Calculated properties

Experimentally, CuGaS2 (I-42d) has a volume of 18.75 Å³/atom (diffraction). Within PET-OMat-S (machine-learned potential), chalcopyrite CuGaS2 (I-42d) is found to have an average volume per atom of 19.1 Å^3/atom.

Within r²SCAN, CdCu2SiSeTe3 (Cm) is found to have an average volume per atom of 26.5 Å^3/atom.

Al3InAg (I4mm) was studied in HSE06, where its average volume per atom equals 19.7 Å^3/atom.

ordered CdS0.6Se0.4 (I-4m2) was studied in PBEsol, where its average volume per atom equals 26.0 Å^3/atom.

Within r²SCAN, AlInPd2Pt2Ti2 (P-4m2) is found to have an average volume per atom of 15.7 Å^3/atom.

Within HSE06, Cd5S2Se2Te (R3m) is found to have an average volume per atom of 22.8 Å^3/atom.

Within optB86b-vdW, Zn6NbHf (P4/mmm) is found to have an average volume per atom of 15.5 Å^3/atom.

VWN (P3m1) was studied in SOGGA, where its average volume per atom equals 11.2 Å^3/atom.

Experimentally, Sn (I41/amd) has a volume of 27.05 Å³/atom (diffraction). white tin (Sn) was studied in r²SCAN-L, where its average volume per atom equals 28.1 Å^3/atom.

OsLaSi3 (Fmm2) was studied in HSE03, where its average volume per atom equals 18.2 Å^3/atom.

Within LDA, In2PBi (I-42d) is found to have an average volume per atom of 30.1 Å^3/atom.

Within PBEsol, BiBaAsO6 (P312) is found to have an average volume per atom of 15.4 Å^3/atom.

Within r²SCAN, GaAlMn2LaC (P4mm) is found to have an average volume per atom of 16.2 Å^3/atom.

NbLiNa2S4 (P-42m) was studied in PET-OMat-S (machine-learned potential), where its average volume per atom equals 36.4 Å^3/atom.

Y2BaO4 (Fd-3m) was studied in LDA, where its average volume per atom equals 16.8 Å^3/atom.

Pb2CaBr2Cl4 (Cm) was studied in r²SCAN+rVV10, where its average volume per atom equals 30.8 Å^3/atom.

BaSeO3 (P21/m) was studied in PBEsol+D3(BJ), where its average volume per atom equals 16.4 Å^3/atom.

Pb4SSe2Te (R3m) (at 6 GPa) was studied in LDA, where its average volume per atom equals 25.9 Å^3/atom.

AlIr2Ca2Si (P4mm) was studied in PET-MAD-S 1.6 (machine-learned potential), where its average volume per atom equals 21.2 Å^3/atom.

As measured, AlCl3 (C2/m) at ambient pressure has a volume of 22.09 Å³/atom (diffraction). AlCl3 (R-3) (at 4.5 GPa) was studied in HSE06+D3, where its average volume per atom equals 19.6 Å^3/atom.

Within r²SCAN+D3(BJ), GeSe2 (R-3m) (remark: doubtful: it relaxed to a cell whose proportions differ from the given one's by over 8%) is found to have an average volume per atom of 23.3 Å^3/atom.

Zn2Pb3SeSTe3 (Cm) was studied in HSE06, where its average volume per atom equals 32.6 Å^3/atom.

VNb4CN4 (P-6m2) was studied in PBEsol, where its average volume per atom equals 10.3 Å^3/atom.

Within HSE06, Zn2Cd3Se2Te3 (Imm2) ((010) biaxial strain, ε = +1%) is found to have an average volume per atom of 30.4 Å^3/atom.